r²SCAN run on WCo2 (space group I4/mmm) finished: calculated energy gap = 0.00 eV
GGA-PBEsol run on TiSiC2 (space group R3m, No. 160) finished: G_VRH = 63.98 GPa, Hill Young's modulus E_H = 172.5 GPa, stiffness matrix element C11 = 349.2 GPa, stiffness matrix element C12 = 113.5 GPa, stiffness matrix element C13 = 102.2 GPa
RPBE run on Zr3MoN4 (space group P-6m2) finished: calculated energy gap = 0.00 eV
PBE+D3(BJ) run on wurtzite ZnTe finished: formation energy from the elements = -0.37 eV/atom [expt.: ZnTe (zincblende, F-43m): formation enthalpy = -120.5 kJ/mol (298 K)]
DFT-LDA run on Ti2V2AlN3 (space group P63mc, No. 186) finished: electronic DOS in a window of about ±0.4 eV centered on the Fermi energy = 0.567 states/eV per atom
PET-MAD-S 1.6+D3(BJ) (machine-learned potential) run on W4S7Se (space group P3m1), -1% biaxial strain in the (0001) plane finished: E_strained − E_unstrained = 3.670 meV atom⁻¹, mean biaxial stress (tension positive) = -3.227 GPa
GGA-PBEsol run on NaLaZr2O6 (space group P4/mmm, No. 123) (remark: doubtful) finished: conduction-band effective mass = 0.58 mₑ
GGA-PBE run on Pt3Ni2Ge2Si3 (space group Cmmm), at 16 GPa finished: electronic DOS in a window of about ±0.2 eV centered on the Fermi energy = 0.427 states/eV per atom
PET-OMat-S (machine-learned potential) run on W6PtAl (space group P-4m2) (remark: without LO-TO splitting) finished: highest Γ-point phonon frequency = 334 cm⁻¹
PET-OMAD-S+D3(BJ) (machine-learned potential) run on Ba2ZrPbO6 (space group P4/mmm) finished: mean atomic volume = 14.9 Å³/atom
WC run on B1 InAs finished: electronic DOS in a window of about ±0.2 eV centered on the Fermi energy = 0.566 states/eV per atom, mean carrier speed at the Fermi energy = 8.481 10⁵ m/s
DFT-LDA run on famatinite-type Cu3AsSe4, -1% biaxial strain in the (001) plane finished: electronic DOS in a window of about ±0.2 eV centered on the Fermi energy = 0.304 states/eV per atom, E_strained − E_unstrained = 1.030 meV atom⁻¹, mean biaxial stress (tension positive) = -0.782 GPa
r²SCAN run on ZrSnSe4 (space group Cmmm, No. 65) finished: mean atomic volume = 27.1 Å³/atom
GGA-PBEsol run on SrCaGaTaO6 (space group I-4), +3.6% biaxial strain in the (001) plane (remark: doubtful) finished: hole eff. mass (directional harmonic avg.) = 1.977 mₑ
PET-OMAD-S (machine-learned potential) run on GeP, sheet, +2.25% biaxial strain in its plane finished: minimum optical phonon frequency ω_min at the Γ point (imaginary modes negative) = 61.11 cm⁻¹
GGA-PBEsol run on Pb2ZrTiO6 (space group I4/m, No. 87), -1.6% biaxial strain in the (001) plane finished: out-of-plane strain normal to (001) = 1.320 %
GGA-PBE run on YAlO3 (space group R-3c, No. 167), +1.5% biaxial strain in the (0001) plane finished: static ε_r = 79.9 [expt.: unstrained YAlO3 (orthorhombic, Pnma): static permittivity = 16 (at 1 MHz)]
MACE-MPA-0 (machine-learned potential) run on SiGe (space group Pm, No. 6), -3% uniaxial strain along [001], other dimensions held finished: minimum optical phonon frequency ω_min at the Γ point (imaginary modes negative) = 75.24 cm⁻¹
PBEsol+SOC run on CdZnSSe (space group Pmm2, No. 25), +1.6% uniaxial strain along [001] finished: calculated energy gap = 0.66 eV [expt.: Cd0.5Zn0.5S0.5Se0.5 (wurtzite, P63mc): band gap = 2.45 eV (film, 300 K, optical transmission)]
PET-OMAD-S (machine-learned potential) run on Sc4AlN5 (space group R-3m) (remark: without LO-TO splitting) finished: highest Γ-point phonon frequency = 680 cm⁻¹
GFN1-xTB (tight binding) run on Ti4SSe7 (space group P3m1, No. 156) (remark: doubtful: it relaxed to a cell whose proportions differ from the given one's by over 8%) finished: minimum optical phonon frequency ω_min at the Γ point (imaginary modes negative) = -45.64 cm⁻¹
DFT-LDA run on Cr2In (space group I4/mmm, No. 139) finished: electronic DOS in a window of about ±0.2 eV centered on the Fermi energy = 0.927 states/eV per atom, mean carrier speed at the Fermi energy = 2.832 10⁵ m/s
HSE run on LaPb2TaO6 (space group Pmm2, No. 25) finished: calculated smallest direct gap = 3.042 eV
HSE run on AgCuTa2O6 (space group R32), +1% uniaxial strain along [0001] (remark: doubtful: it includes the strain energy of another functional's geometry) finished: E_strained − E_unstrained = 1.962 meV atom⁻¹
HSE run on W2Hf2SeSTe6 (space group Pm, No. 6) finished: calculated energy gap = 0.00 eV
rigid-ion Morse (force field) run on MgZn5O6 (space group R3, No. 146) finished: minimum optical phonon frequency ω_min at the Γ point (imaginary modes negative) = 115.1 cm⁻¹
GGA-PBEsol run on NiRh4Al5 (space group P4/m, No. 83) finished: calculated energy gap = 0.00 eV
GW (G₀W₀@LDA) run on CaMg2PBi (space group P3m1, No. 156) finished: calculated smallest direct gap = 1.054 eV
WC run on Sc2Y2AlN5 (space group C2/m) (remark: doubtful: the gap is so narrow that the bands may be inverted) finished: conduction-band effective mass = 0.23 mₑ
rVV10 run on GeS2 (space group Ibam, No. 72), -2.4% biaxial strain in the (001) plane finished: conduction-band effective mass = 0.54 mₑ
GGA-PBE run on alpha-WO3 (space group P4/ncc, No. 130) finished: relative energy E_rel (reference: P-421m structure) = 3.97 meV atom⁻¹
r²SCAN run on ZrNb5N6 (space group Cmmm), at 12 GPa finished: mean atomic volume = 10.6 Å³/atom